## NaSrSn3GeAs4 in R3m
r2SCAN+rVV10 results
volume: 25 Å³ per atom

## HfV2O7 in R-3m
DFT-r2SCAN results
volume: 20 Å³ per atom
observed: HfV2O7 (Pa-3): volume 16.77 Å³/atom (diffraction)